InGaZnO4 (R3m), -0.5% uniaxial strain along [11-20] by PBE+D3(BJ) => calculated band gap 1.1 eV; vs measured: unstrained InGaZnO4 (R-3m): band gap = 3.27 eV (powder, optical gap)
hafnia (P4$_{2}$/nmc), under 8 GPa by GW (G0W0 from PBEsol) => calculated band gap 6.0 eV; vs measured: HfO2 (monoclinic, P21/c) at ambient pressure: band gap = 5.7 eV
BeCl2 (Fm-3m) by HSE06@PBE => calculated band gap 3.2 eV
Al4TeSeS2 (P3m1, #156), +1.5% biaxial strain in the (0001) plane by GW (G0W0 from PBE) => calculated band gap 1.6 eV